Calculated properties

SnNi2Tb2 [Immm, No. 71] by DFT-r2SCAN => shear modulus 32.0 GPa, Young's modulus 86.5 GPa, Poisson ratio 0.35, density 9.29 g/cm³, hydrostatic bulk modulus 95.0 GPa, universal anisotropy index 0.83
SrGeO3 [Pm-3m] by DFT-r2SCAN => shear modulus 136 GPa, Young's modulus 331 GPa, Poisson ratio 0.21, density 6.29 g/cm³, hydrostatic bulk modulus 193 GPa, universal anisotropy index 0.25; vs measured: bulk modulus 203 GPa (powder, synchrotron X-ray diffraction at 22-55 GPa); SrGeO3 (triclinic, P-1): density 4.47 g/cm³ (direct density measurement)
Zr3Mn8Al [Cm] by DFT-r2SCAN => shear modulus 63.0 GPa, Young's modulus 146 GPa, Poisson ratio 0.16, density 6.41 g/cm³, hydrostatic bulk modulus 71.1 GPa, universal anisotropy index 0.14
In2AuAgPd2Zr2 [P-4m2, No. 115] by DFT-r2SCAN => shear modulus 27.6 GPa, Young's modulus 77.6 GPa, Poisson ratio 0.41, density 10.4 g/cm³, hydrostatic bulk modulus 138 GPa, universal anisotropy index 6.7
BiZr2Sc [Cmcm, No. 63] by DFT-r2SCAN => shear modulus 37.2 GPa, Young's modulus 96.8 GPa, Poisson ratio 0.30, density 7.43 g/cm³, hydrostatic bulk modulus 79.9 GPa, universal anisotropy index 0.97
Al3PtMg [P21/m, No. 11] by DFT-r2SCAN => shear modulus 23.3 GPa, Young's modulus 63.3 GPa, Poisson ratio 0.36, density 5.64 g/cm³, hydrostatic bulk modulus 57.3 GPa, universal anisotropy index 17
SrIrAgGe [P4/nmm] by DFT-r2SCAN => shear modulus 22.8 GPa, Young's modulus 60.9 GPa, Poisson ratio 0.33, density 8.34 g/cm³, hydrostatic bulk modulus 57.6 GPa, universal anisotropy index 4.5
GaIrMnV [I-4m2, No. 119] by DFT-r2SCAN => shear modulus 73.7 GPa, Young's modulus 193 GPa, Poisson ratio 0.31, density 11.1 g/cm³, hydrostatic bulk modulus 171 GPa, universal anisotropy index 1.8
GaCa2GeP [P21/m, No. 11] by r2SCAN+rVV10 => shear modulus 26.5 GPa, Young's modulus 66.2 GPa, Poisson ratio 0.25, density 3.42 g/cm³, hydrostatic bulk modulus 41.3 GPa, universal anisotropy index 0.78
Nb5ZrC4 [C2/m, No. 12] by DFT-r2SCAN => shear modulus 108 GPa, Young's modulus 281 GPa, Poisson ratio 0.30, density 7.43 g/cm³, hydrostatic bulk modulus 230 GPa, universal anisotropy index 0.61
Y5IrAg4 [P4/mmm] by DFT-r2SCAN => shear modulus 30.1 GPa, Young's modulus 80.4 GPa, Poisson ratio 0.33, density 7.72 g/cm³, hydrostatic bulk modulus 80.9 GPa, universal anisotropy index 0.16
LaIrCuAl5 [Imm2] by DFT-r2SCAN => shear modulus 59.5 GPa, Young's modulus 149 GPa, Poisson ratio 0.26, density 6.10 g/cm³, hydrostatic bulk modulus 101 GPa, universal anisotropy index 0.16
Ag2Sr8N [C2/m, No. 12] by r2SCAN+rVV10 => shear modulus 8.5 GPa, Young's modulus 22.2 GPa, Poisson ratio 0.30, density 3.53 g/cm³, hydrostatic bulk modulus 18.5 GPa, universal anisotropy index 1.2
RbYMgTe3 [Cmcm] by r2SCAN+rVV10 => shear modulus 13.1 GPa, Young's modulus 32.7 GPa, Poisson ratio 0.25, density 4.56 g/cm³, hydrostatic bulk modulus 20.4 GPa, universal anisotropy index 2.7
In3Zn8La3 [Immm, No. 71] by DFT-r2SCAN => shear modulus 37.6 GPa, Young's modulus 95.1 GPa, Poisson ratio 0.27, density 7.15 g/cm³, hydrostatic bulk modulus 67.3 GPa, universal anisotropy index 0.69
Ca8P5Se [I-4, No. 82] by DFT-r2SCAN => shear modulus 30.6 GPa, Young's modulus 76.7 GPa, Poisson ratio 0.25, density 2.76 g/cm³, hydrostatic bulk modulus 52.1 GPa, universal anisotropy index 0.31
ordered Mg0.125Zn0.875Se [F-43m, No. 216] by DFT-r2SCAN => shear modulus 27.6 GPa, Young's modulus 72.3 GPa, Poisson ratio 0.31, density 4.99 g/cm³, hydrostatic bulk modulus 62.8 GPa, universal anisotropy index 0.83
Sr6Pd5O15 [C2] by DFT-r2SCAN => shear modulus 36.7 GPa, Young's modulus 98.0 GPa, Poisson ratio 0.33, density 5.99 g/cm³, hydrostatic bulk modulus 96.6 GPa, universal anisotropy index 1.3
RhMg8Ge2 [C2/m, No. 12] by DFT-r2SCAN => shear modulus 29.4 GPa, Young's modulus 75.2 GPa, Poisson ratio 0.28, density 3.45 g/cm³, hydrostatic bulk modulus 56.7 GPa, universal anisotropy index 0.96
Sr2Co2As2N [C2/m] by DFT-r2SCAN => shear modulus 38.2 GPa, Young's modulus 95.5 GPa, Poisson ratio 0.25, density 5.73 g/cm³, hydrostatic bulk modulus 63.4 GPa, universal anisotropy index 0.90
Ga4HgSb4Se [R3m, No. 160] by r2SCAN+rVV10 => shear modulus 30.2 GPa, Young's modulus 76.5 GPa, Poisson ratio 0.27, density 6.09 g/cm³, hydrostatic bulk modulus 55.0 GPa, universal anisotropy index 0.57
Ga6ZnLa [P4/mmm, No. 123] by DFT-r2SCAN => shear modulus 29.2 GPa, Young's modulus 77.3 GPa, Poisson ratio 0.32, density 6.65 g/cm³, hydrostatic bulk modulus 72.0 GPa, universal anisotropy index 4.7
AlNb6Ti8 [R-3, No. 148] by DFT-r2SCAN => shear modulus 35.4 GPa, Young's modulus 96.9 GPa, Poisson ratio 0.37, density 6.14 g/cm³, hydrostatic bulk modulus 124 GPa, universal anisotropy index 0.08
ZnY4Si3 [Pmm2, No. 25] by DFT-r2SCAN => shear modulus 60.1 GPa, Young's modulus 146 GPa, Poisson ratio 0.21, density 4.70 g/cm³, hydrostatic bulk modulus 84.2 GPa, universal anisotropy index 0.30
Ca12Bi4N3S [Im-3m] by r2SCAN+rVV10 => shear modulus 41.9 GPa, Young's modulus 99.9 GPa, Poisson ratio 0.19, density 4.70 g/cm³, hydrostatic bulk modulus 54.2 GPa, universal anisotropy index 0.01
ZnIr2Ni8 [C2/m, No. 12] by DFT-r2SCAN => shear modulus 102 GPa, Young's modulus 266 GPa, Poisson ratio 0.30, density 12.1 g/cm³, hydrostatic bulk modulus 225 GPa, universal anisotropy index 0.85
Zr3Ti3Ge2P [P-62m] by DFT-r2SCAN => shear modulus 93.9 GPa, Young's modulus 232 GPa, Poisson ratio 0.24, density 6.25 g/cm³, hydrostatic bulk modulus 146 GPa, universal anisotropy index 0.21
SnSc4N2S [P-6m2, No. 187] by DFT-r2SCAN => shear modulus 92.0 GPa, Young's modulus 223 GPa, Poisson ratio 0.21, density 4.75 g/cm³, hydrostatic bulk modulus 130 GPa, universal anisotropy index 0.01
Ir2FeNb [P4/mmm, No. 123] by DFT-r2SCAN => shear modulus 133 GPa, Young's modulus 342 GPa, Poisson ratio 0.29, density 15.3 g/cm³, hydrostatic bulk modulus 265 GPa, universal anisotropy index 0.37
FeNi2GeO6 [P1, No. 1] by r2SCAN+U => shear modulus 93.7 GPa, Young's modulus 245 GPa, Poisson ratio 0.31, density 5.90 g/cm³, hydrostatic bulk modulus 212 GPa, universal anisotropy index 0.18
ordered Ba1.5Ca1.5MoN4 [P212121, No. 19] by DFT-r2SCAN => shear modulus 31.9 GPa, Young's modulus 82.6 GPa, Poisson ratio 0.30, density 4.76 g/cm³, hydrostatic bulk modulus 67.6 GPa, universal anisotropy index 0.57
ordered Cd0.2Zn0.8Te0.8Se0.2 [Imm2, No. 44] by r2SCAN+rVV10 => shear modulus 22.9 GPa, Young's modulus 59.9 GPa, Poisson ratio 0.31, density 5.69 g/cm³, hydrostatic bulk modulus 52.6 GPa, universal anisotropy index 0.78